PBE run on inverse spinel Co₂SnO₄ (space group #74) (remark: not the ground state) finished: E_f = -1.02 eV/atom
TPSS run on Cd1 O4 Sn3 (space group #221) finished: electronic DOS in a window of about ±0.2 eV centered on the Fermi energy = 0.118 states/eV per atom
PBEsol run on Al5 In1 N6 (space group #8), -1.5% uniaxial strain along [100] finished: volume = 11.1 Å3/atom
PBE run on cubic CsPbBr₃ (space group #221) finished: E_f = -1.45 eV/atom
PBE run on ordered Na₀.₅Li₀.₅FeP (space group #99), +1% biaxial strain in the (001) plane, other dimensions held finished: electronic DOS in a window of about ±0.2 eV centered on the Fermi energy = 0.430 states/eV per atom
PBE run on C2 Hf1 Si1 (space group #186) finished: m_e* = 0.33 m_0
optB86b-vdW run on Hf1 S1 Se1 (space group #12), +3.6% shear strain between [010] and [100] finished: calculated electronic band gap = 0.29 eV
PBEsol run on Ti4CN3 (space group C2/m), +1.6% uniaxial strain along [100] finished: length of lattice vector a = 10.08 Å, length of lattice vector b = 2.975 Å, c = 5.160 Å, density ρ = 5.354 g/cm³, mean NN distance = 2.109 Å, shortest Ti–X distance (X in the first shell) = 2.101 Å
r²SCAN run on Mo1 N6 Ti5 (space group #12), -1.2% uniaxial strain along [001] finished: volume = 9.6 Å3/atom
LDA run on Al1 Cu1 Ir1 (space group #216) finished: calculated electronic band gap = 0.00 eV
PBE run on hcp Pd (space group P63/mmc) finished: volume = 15.4 Å3/atom; vs experiment: Pd (Fm-3m): volume = 14.71 Å³/atom (diffraction)
PET-MAD-S 1.6 (machine-learned potential) run on As2 Cd1 Pb1 (space group #115), at 4 GPa finished: volume = 27.9 Å3/atom
PBE0@PBE run on O4 Si1 Zr1 (space group #166) finished: calculated direct gap E_g,dir = 6.263 eV
PET-MAD-S 1.6 (machine-learned potential) run on C5 Pb1 Si4 (space group #160) finished: volume = 11.9 Å3/atom
optB88-vdW run on In1 Te1, free-standing 2D crystal finished: calculated direct gap E_g,dir = 1.435 eV
PBEsol run on ordered In₀.₅Ga₀.₅P₀.₅As₀.₅ (space group #6), +1.5% biaxial strain in the (100) plane finished: strain energy = 4.609 meV/atom, average in-plane stress (σ_xx + σ_yy)/2 (tensile > 0) = 2.066 GPa